Interstitial arsenic (As_i) in orthorhombic HfSc4N5 in Immm, #71 was studied in r2SCAN, where its total magnetic moment of the cell with one extra As atom relative to the pristine cell equals 0.00 Bohr magnetons.
Within r2SCAN, tetragonal CaKP in P4/nmm, #129 is found to have a net magnetization of 0.0 Bohr magnetons per atom.
Within r2SCAN, tetragonal TaAl8Cd15Ag8O32 in I-4, #82 is found to have a shear modulus μ of 19 GPa and a modulus of elasticity of 54 GPa.
Within r2SCAN, hexagonal Rh6SrAs4 in P-6m2, #187 is found to have a shear modulus μ of 67 GPa and a modulus of elasticity of 178 GPa.
As measured, Cd2BaAs2 (P-3m1) has a band gap of 0.73 eV (powder, photoluminescence). Within r2SCANh, CaAl2Si2-type Cd2BaAs2 is found to have a computed Eg^dir of 1.13 eV, a computed band gap with SOC of 1.03 eV, a crystal density of 6.16 g/cm³ and a ΔE vs. competing phases of -91 meV per atom.
CdZn2S3 in Cmc21 was studied in r2SCAN+U, scaled to measurement, where its Mn²⁺ emission energy (r2SCAN+U) equals 2.31 eV.
Within r2SCAN, the (1 0 0) facet of tetragonal Sc3GeN in P4/mbm, #127 is found to have a surface energy per unit area of 1.4 J m-2.
Within HSE06, orthorhombic Cu2BaTe2 in Pnma, #62 is found to have a computed Eg^dir of 1.28 eV and a computed band gap with SOC of 1.10 eV.
ScFe10Si2 in Immm was studied in r2SCAN, where its maximum on-site magnetic moment equals 2.81 Bohr magnetons, its spontaneous magnetization equals 1.69 T, its modulus of the electron spin polarization P(EF) equals 17 % and its FM stabilisation energy against the most favourable competing order equals 156 meV per magnetic atom.
Within r2SCAN, Pt4Zn3Al in I4/mmm is found to have a shear modulus μ of 81 GPa and a modulus of elasticity of 213 GPa.
Gd(OH)S in P21/m was studied in r2SCAN, where its bulk modulus B0 equals 70 GPa.
Within r2SCAN, against HSE06's band edges, an oxygen vacancy (V_O) in trigonal Bi2BaO6 in P-31m, #162 is found to have a thermal ionisation energy of the V_O donor to the conduction band of 0.87 eV and a deepest defect energy level (above the VBM or below the CBM, whichever is closer) of 1.03 eV.
Within r2SCAN, rhombohedral CaSbO3 in R3, #146 is found to have a mean atomic volume of 14 Å³/atom.
Within r2SCAN, the (010) surface of La3BiO6 in C2/c is found to have an ionisation energy of 4.8 eV.
In2AlN3 in Imm2 was studied in r2SCAN+rVV10, where its formation energy equals -0.6 eV per atom.
tetragonal ordered Mg0.5Hg0.5Te in I-42d, #122 was studied in r2SCAN, where its crystal density equals 5.75 g/cm³, its ΔE vs. competing phases equals 14 meV per atom and its atomisation energy per atom equals 2.29 eV per atom.
Within HSE06, orthorhombic SnCd2O4 is found to have a formation energy of -1.3 eV per atom.
Within r2SCAN+rVV10, Ba2SiTe2Se2 in P21/m is found to have an elongation of the Wulff shape of 1.02, a Wulff shape flatness of 1.196, a Wulff area fraction of the main facet family of 37 %, an area-averaged γ of the equilibrium crystal shape (ECS) of 0.38 J m-2, an E_f of a 5 nm nanoparticle of -1.421 eV per atom and an equilibrium crystal shape (ECS) sphericity Ψ of 0.87.
Within HSE06, tetragonal SnTiO4 in I41md, #109 is found to have a minimum vertical separation between the two lowest conduction bands near the CBM (HSE06, up to 5 eV) of 0.52 eV.
Sr2Ti3O8 in C2/m was studied in HSE06, where its computed Eg^dir equals 4.67 eV and its computed band gap with SOC equals 4.50 eV.
Within HSE06, orthorhombic Sn2Cs2ICl5 in Amm2, #38 is found to have a computed bandgap energy of 1.6 eV.
Within r2SCAN, orthorhombic Ti2HfO6 in Pbcn, #60 is found to have a formation energy of -3.5 eV per atom.
Within HSE06, CsZnBr3 in C2/c is found to have a computed Eg^dir of 4.36 eV.
Within r2SCAN, cubic Ni2Zr4N in Fd-3m, #227 is found to have a shear modulus μ of 75 GPa and a modulus of elasticity of 193 GPa.